DFT results

TaP (P-6m2, hexagonal) by PET-OMat-S (machine-learned potential) => bulk modulus 197 GPa; vs measured: TaP (I41md): bulk modulus = 225 GPa (synchrotron XRD in a diamond anvil cell)
TiTaSi2 (P-6m2, hexagonal) by DFT (PBEsol) => bulk modulus 170 GPa
Sb2Se2Te (R-3m, rhombohedral) by DFT-LDA => bulk modulus 48 GPa
anatase (TiO2) by GFN1-xTB (tight binding) => bulk modulus 126 GPa; vs measured: bulk modulus = 183 GPa (anatase)